First-principles data

Calculations on a Fe2Pt3(010) slab [Fdd2, orthorhombic] (6.5 Å thick film) with DFT (r2SCAN) yield a net moment of 1.51 μB per atom. Calculations on Na replacing La in rhombohedral LaAlO3 (1 in every 8 substituted) with hybrid DFT (HSE06) yield a theoretical widest gap near the Fermi level of 5.381 eV and a theoretical gap between filled and empty levels of 0.000 eV. In experiments on undoped LaAlO3 (R-3c), the band gap is 5.6 eV (single crystal, optical measurement). With DFT (r2SCAN), we obtain for KHI2 [I4/mcm, tetragonal] a mean electron mass of 0.77 electron masses. Calculations on a sheet of Ga2Se3 [C2/m] (1 layer) with PBEsol+D3(BJ) yield a mean electron mass of 0.20 electron masses.